Simulation summary

formula, space group, system, theory, remark, result, expt.
Pb4GeS2Se3, R3m, -, r²SCAN, -, electron band mass 0.18 m_0, -
RhCo2Ni, "Pmm2, No. 25", -, LDA, -, electronic DOS in a window of about ±0.2 eV centered on the Fermi energy 1.112 states/eV per atom; average electron speed at the Fermi level 2.693 10⁵ m/s; spin polarisation near the Fermi level -26.19 %; maximum spin magnetic moment on a single atom 1.653 Bohr magnetons; magnetocrystalline anisotropy energy (positive for an easy axis) -0.040 meV per atom; magnetocrystalline anisotropy constant K (K > 0 for an easy axis) -0.587 MJ/m³, -
Pb2ScBiSn2O9, "Cmmm, No. 65", at the lattice parameters of Ba2ScBiSn2O9, r²SCAN, -, calculated E_gap 2.3 eV, -
HfZr3SiC2, "Cmcm, No. 63", -, r2SCAN+SOC, -, electronic DOS in a window of about ±0.4 eV centered on the Fermi energy 0.431 states/eV per atom, -
MnFe6Co, "Pmm2, No. 25", -, MEAM (force field), -, Hill shear modulus 79.16 GPa; Hill Young's modulus EH 206.9 GPa; Voigt-Reuss-Hill Poisson ratio ν_VRH 0.307; longitudinal sound speed in the polycrystalline material 5.975 km s⁻¹; vt (polycrystal) 3.154 km s⁻¹; θD from the mean sound velocity 462.3 K, -
ErZr4Fe5Sn5, "R3m, No. 160", -, GGA-PBE, -, cell length a 4.443 angstrom; unit cell dimension c 54.71 angstrom, -
ZnGaF5, Immm, -1.5% uniaxial strain along [100], r²SCAN, doubtful: two programs disagree under PBEsol, strain energy Es 2.331 meV per atom, -
TiTcPtAl, "F-43m, No. 216", -, MS2, -, directional harmonic mean hole mass ⟨1/mh*⟩⁻¹ 0.190 m_0, -
Pb3O2Br2, "C2/m, No. 12", -, GGA-PBEsol, doubtful, electron band mass 0.34 m_0, -
RbF, "R3m, No. 160", -, r²SCAN, -, atomic volume 22 Å3/atom, RbF (Fm-3m): volume 22.43 Å³/atom (diffraction)
PbSn2ZnTe4, P4mm, at 8 GPa, WC, -, electronic DOS in a window of about ±0.2 eV centered on the Fermi energy 0.242 states/eV per atom, -
SiC, "I-4, No. 82", -, LMBJ, doubtful, directional harmonic mean hole mass ⟨1/mh*⟩⁻¹ 0.540 m_0, "SiC (α, P63mc): hole mass 1 m_e (weighted average)"
VTi2Si2C5, "P3m1, No. 156", (11-20)-plane biaxial strain: +3%, AM05, -, electronic DOS in a window of about ±0.2 eV centered on the Fermi energy 0.511 states/eV per atom; spin polarisation near the Fermi level 23.93 %; maximum spin magnetic moment on a single atom 0.356 Bohr magnetons, -
Ti6CoCu, "I4/mmm, No. 139", -, GGA-PBEsol, -, bulk modulus K 138 GPa, -
W3Si5C8, "P3m1, No. 156", -, optB88-vdW, doubtful: it includes the strain energy of another functional's geometry, formation enthalpy 0.1 eV/atom, -
AgZrNO, "P4/mmm, No. 123", under 5 GPa, r²SCAN, -, atomic volume 12 Å3/atom, -
CdSnSe, "R3m, No. 160", -, SevenNet-0 (machine-learned potential), doubtful: it relaxed to a cell whose proportions differ from the given one's by over 8%, formation enthalpy -0.1 eV/atom, -
Pt3Ag5, "Cmmm, No. 65", "+6.75% shear, axes [100] and [010]", r2SCAN+SOC, -, electronic DOS in a window of about ±0.2 eV centered on the Fermi energy 0.471 states/eV per atom, -
Ta3Pd, Cmmm, -, r²SCAN, -, formation enthalpy -0.2 eV/atom, -
InAlPAs, "Pmm2, No. 25", -, MACE-MPA-0 (machine-learned potential), -, formation enthalpy -0.4 eV/atom, -
TaCoGe, "P4_2/mmc, No. 131", -, HLE17, -, electronic DOS in a window of about ±0.4 eV centered on the Fermi energy 0.786 states/eV per atom, -
Zr5CdPb3, "P6_3/mcm, No. 193", (0001)-plane biaxial strain: +0.5%, MACE-MPA-0 (machine-learned potential), -, atomic volume 23 Å3/atom, -
GaAl3N3Sb, "P3m1, No. 156", -, rev-vdW-DF2, -, electronic DOS in a window of about ±0.2 eV centered on the Fermi energy 0.153 states/eV per atom, -
SrMoNO2, "P4/mmm, No. 123", -, optB88-vdW, doubtful: it includes the strain energy of another functional's geometry, formation enthalpy -2.3 eV/atom, -